Computed values

Formula & Symmetry & Case & expt. & Theory & Remark & Result \\
\hline
NbSiC$_2$ & P6$_3$mc, No. 186 & - & - & PET-OMAD-S (machine-learned potential) & - & shear modulus (VRH average) 75.95 GPa; Young's modulus E in the Hill approximation 201.3 GPa; elastic stiffness constant C$_{11}$ 324.0 GPa; elastic stiffness constant C$_{12}$ 99.32 GPa; elastic stiffness constant C$_{13}$ 138.3 GPa; elastic stiffness constant C$_{33}$ 331.5 GPa \\
SrSnNbTiO$_6$ & F$\bar{4}$3m, No. 216 & - & - & PBE & - & volume per atom 12.8 Å³ per atom \\
ferrite (elemental iron) & - & - & bulk modulus 160 GPa (approximate value) & SevenNet-0 (machine-learned potential) & - & K$_0$ 96 GPa \\
Mg$_3$Ag$_{13}$ & P4mm, No. 99 & (001) plane strained biaxially by -2% & - & PBEsol & doubtful & N(E) within ~0.4 eV of E$_F$ 0.253 states/eV per atom; strain energy 5.217 meV/atom \\
Na3AgO & Pm-3m & -1.6% biaxial strain in the (001) plane & - & HSE06@PBE & - & calculated electronic band gap 0.44 eV \\
Sr3ZrTi2O9 & P-3m1 & - & - & GLLB-SC & - & calculated electronic band gap 4.50 eV \\
CuAu-ordered Ga$_{0.5}$Al$_{0.5}$N & - & (001) plane strained biaxially by -2% & - & HSE06@PBE & - & calculated electronic band gap 4.06 eV \\
Li$_2$Ag$_4$O$_3$ & P$\bar{3}$m1, No. 164 & - & - & PBEsol & - & ΔH$_f$ -0.49 eV/atom \\
ordered InP$_{0.5}$As$_{0.5}$ & P3m1, No. 156 & - & - & PET-MAD-S 1.6 (machine-learned potential) & - & volume per atom 27.0 Å³ per atom \\
Ag$_2$ZnSiSe$_4$ & P$\bar{3}$m1, No. 164 & - & - & PBE+D3(BJ) & - & cell parameter a 3.638 Å; c 15.55 Å; crystal density 5.825 g/cm3; avg. NN distance r$_{NN}$ 2.480 Å \\
Li4AgI5 & R-3m & - & - & PET-MAD-S 1.6 (machine-learned potential) & - & elastic stiffness constant C$_{44}$ 13.83 GPa; Poisson's ratio (Hill) 0.245; polycrystalline longitudinal sound velocity 3.039 km s⁻¹; transverse elastic wave velocity in the polycrystal 1.766 km s⁻¹; Θ$_D$ (elastic) 193.7 K \\
Bi$_3$SbTe$_6$ & R3m, No. 160 & (001) plane strained biaxially by -0.5% & - & PET-OMat-S+D3(BJ) (machine-learned potential) & - & strain energy 0.257 meV/atom; mean biaxial stress (tension positive) -0.239 GPa \\
Ta2O5 & Pbam & - & Ta2O5 (phase not stated): band gap 4.0 eV & r2SCANh & - & calculated electronic band gap 4.18 eV \\
wurtzite aluminium nitride & - & (10$\bar{1}$0) plane strained biaxially by -0.5% & unstrained AlN (P63mc): volume 10.43 Å³/atom (diffraction) & MEAM (force field) & - & volume per atom 10.4 Å³ per atom \\
TaN & Fm-3m & on the lattice of ZrN & - & LDA & - & elastic stiffness constant C$_{44}$ 38.27 GPa; Poisson's ratio (Hill) 0.343; polycrystalline longitudinal sound velocity 4.548 km s⁻¹; transverse elastic wave velocity in the polycrystal 2.226 km s⁻¹; Θ$_D$ (elastic) 328.4 K \\
ordered Mg$_{0.25}$Hg$_{0.75}$S$_{0.5}$Se$_{0.5}$ & P3m1, No. 156 & - & - & PET-OMAD-S (machine-learned potential) & - & elastic stiffness constant C$_{44}$ 9.53 GPa; Poisson's ratio (Hill) 0.393; polycrystalline longitudinal sound velocity 3.187 km s⁻¹; transverse elastic wave velocity in the polycrystal 1.340 km s⁻¹; Θ$_D$ (elastic) 151.6 K \\